Simulation summary

[HSE] Lu2ScZrP4 (P2/m): electronic density of states near the Fermi level (within about 0.2 eV) = 0.183 states/eV per atom
[GGA-PBEsol] NiAs-type CrSe (remark: not the ground state): electronic density of states near the Fermi level (within about 0.2 eV) = 0.765 states/eV per atom, average Fermi velocity = 3.508 10⁵ m/s, spin polarisation of the electronic states near the Fermi level = 41.85 %, max. atomic spin moment m_s = 3.148 Bohr magnetons [expt.: ordered moment 2.9 μB (powder, for Cr, in the basal plane, neutron diffraction)]
[HSE] TiV2N (titanium vanadium nitride) (P4/nmm): electronic density of states near the Fermi level (within about 0.2 eV) = 0.522 states/eV per atom
[r²SCAN] VNbWC3 (vanadium niobium tungsten carbide) (I4mm), ε_[100] = +1.5%, uniaxial: electronic density of states near the Fermi level (within about 0.2 eV) = 0.461 states/eV per atom, strain-induced change in total energy = 3.387 meV atom⁻¹, σ_uniaxial (tensile > 0) = 6.959 GPa
[rMS-RPBEl] LaZn2GaAl intermetallic (Imm2): electronic density of states near the Fermi level (within about 0.2 eV) = 0.285 states/eV per atom
[HSE] Hf3TaO (hafnium tantalum oxide) (Pm-3m), +4.5% uniaxial deformation along [110], cell otherwise fixed: electronic density of states near the Fermi level (within about 0.2 eV) = 0.369 states/eV per atom, strain-induced change in total energy = 33.12 meV atom⁻¹, σ_uniaxial (tensile > 0) = 12.70 GPa
[rSCAN] NbMoS2Se2 (P-6m2): electronic density of states near the Fermi level (within about 0.2 eV) = 0.543 states/eV per atom
[GGA-PBEsol] Nd3PbN (neodymium lead nitride) (Pm-3m): electronic density of states near the Fermi level (within about 0.2 eV) = 5.287 states/eV per atom, spin polarisation of the electronic states near the Fermi level = 98.06 %, max. atomic spin moment m_s = 3.190 Bohr magnetons